Calculated properties

DFT-r2SCAN run on MgHg2SSe2 in Cmc21, no. 36, (010) slab, 3.6-Å-thick slab finished: electron affinity (EA) = 3.94 eV
DFT-r2SCAN run on Sc6MnAs2 in P-62m finished: density of states within about 0.2 eV of the Fermi energy = 0.653 states/eV per atom
MS1 run on Rb2TeAt6 in I4/m, no. 87, (101) slab, 13.5-Å-thick slab finished: electron affinity (EA) = 4.17 eV
DFT-r2SCAN run on Y3Pt4Ge4 in C2/m, neutral Pt vacancy, 33-atom cell finished: density of states within about 0.4 eV of the Fermi energy = 0.392 states/eV per atom
BEEF-vdW run on Sc2IrCo in Fm-3m, no. 225, (110) slab, 8.9-Å-thick slab (remark: doubtful: it includes the strain energy of another functional's geometry) finished: surface energy σ = 1.86 J m⁻²
DFT-HSE06 run on Ga4BAs4Sb in R3m, no. 160, neutral arsenic vacancy (site 1 of 4), 40 atoms per supercell (remark: doubtful) finished: net μ_spin per cell = 0.000 Bohr magnetons, maximum spin magnetic moment on a single atom = 0.000 Bohr magnetons
BEEF-vdW run on V3N2 in R-3c, neutral N vacancy, 40-atom cell, V-rich (remark: doubtful: it includes the strain energy of another functional's geometry) finished: ΔEf = -0.33 eV
DFT-r2SCAN run on Ag4CuIn in P4/mmm, no. 123 finished: density of states within about 0.4 eV of the Fermi energy = 0.285 states/eV per atom
AM05 run on La5AuSn2 in Pbam, no. 55 finished: density of states within about 0.4 eV of the Fermi energy = 1.073 states/eV per atom
DFT (LDA) run on YZnPS, sulfur-site bromine in a sheet, 1-in-8 replacement (remark: doubtful) finished: work function φ = 4.90 eV
DFT-HSE06 run on BaCaZn2Ga2 in P-3m1, no. 164, gallium-site aluminum, 1-in-8 replacement finished: ΔE_sub = 0.44 eV
SevenNet-l3i5 (machine-learned potential) run on ZrTiAg in P4/nmm, no. 129, (110) slab, 9.8-Å-thick slab finished: surface energy σ = 1.07 J m⁻²
optB88-vdW run on MgPt2Al in P4/mmm, (110) surface, 4.1 Å film finished: work function φ = 4.38 eV
MACE-MPA-0 (machine-learned potential) run on NaO2Cl in C2/c, no. 15, (100) slab, 5.8-Å-thick slab finished: surface energy σ = 0.24 J m⁻²
DFT-r2SCAN run on IrCuIn4 in P4/mmm, no. 123, neutral indium on the copper site, 24 atoms per supercell finished: density of states within about 0.4 eV of the Fermi energy = 0.401 states/eV per atom
MACE-MPA-0 (machine-learned potential) run on TiRhPtAu in I-4m2, Ga substituting for Au, 1 in 8 finished: ΔE_sub = -1.29 eV
DFT-HSE06 run on Ca2IrPd3Ga4 in P-4m2, no. 115 finished: density of states within about 0.4 eV of the Fermi energy = 0.334 states/eV per atom
DFT-r2SCAN run on Ge2Si5C in Cm, no. 8, (010) slab, 5.5-Å-thick slab (remark: doubtful: the cells may differ in a second way, such as a distortion that only some of them made, so their differences needn't come from the stated change) finished: ionization potential (IP) = 5.06 eV
DFT-r2SCAN run on NbS in P-3m1, Hf substituting for Nb, 1 in 18 finished: lattice parameter along the a axis = 3.301 Å, c-axis lattice parameter = 6.651 Å, average distance from the impurity site to the 6 nearest atoms = 2.536 Å, change in average atomic volume = 0.571 %
DFT-HSE06 run on Co4Al5Si in C2/m, no. 12, (010) slab, 7.9-Å-thick slab finished: theoretical Eg = 0.00 eV
PET-MAD-S 1.6 (machine-learned potential) run on Se in Pm-3m, I substituting for Se, 1 in 32 finished: ΔE_sub = 0.56 eV
DFT-PBEsol run on Pd3Ag2Sn in P2/m, no. 10, (001) slab, 6.9-Å-thick slab finished: surface energy σ = 1.10 J m⁻²
DFT-PBEsol run on PdCuZnAl in F-43m, no. 216, (110) slab, 10.6-Å-thick slab finished: surface energy σ = 1.42 J m⁻²
DFT-PBEsol run on Sc4PdIn3, (110)-cut slab, slab thickness of about 9 Å, indexed in the ordered cell, In atoms nearest the surface replaced with Al finished: average nearest-neighbor distance = 2.887 Å, thickness t measured between outermost atomic centres = 7.020 Å, distance from a substituted site to the nearest host atom in the film = 2.965 Å
DFT-r2SCAN run on La8PdSn2 in C2/m, (001) surface, 12.9 Å film finished: theoretical Eg = 0.00 eV
HISS+SOC run on PbSe2 in I4/mcm, no. 140, (100) slab, 9.6-Å-thick slab finished: theoretical min. direct gap = 0.688 eV
PBEsol0 run on Hg2GeSe4 in I-4, no. 82 finished: theoretical largest spacing between adjacent energy levels near the Fermi level = 1.946 eV, theoretical occupied-unoccupied gap = 1.946 eV; vs expt.: band gap = 1.17 eV (powder, UV-vis diffuse reflectance)
DFT-r2SCAN run on Y2TiPd9 in P4/mmm, neutral Y vacancy, 24-atom cell, from the pure elements finished: ΔEf = 5.34 eV
r²SCAN+rVV10 run on Ca3Pt4Si2 in C2/m, no. 12 finished: density of states within about 0.4 eV of the Fermi energy = 0.453 states/eV per atom
DFT-HSE06 run on BaMg2PtAu in I4mm, (100) surface, 8.7 Å film finished: work function φ = 3.19 eV
PET-OMat-S (machine-learned potential) run on HfZr3C2N2 in C2/m finished: volume per atom = 12.5 A^3/atom
DFT-HSE06 run on BiGaSe3 in P21/m, no. 11, (010) slab, 11.7-Å-thick slab (remark: doubtful: the cells may differ in a second way, such as a distortion that only some of them made, so their differences needn't come from the stated change) finished: theoretical Eg = 1.85 eV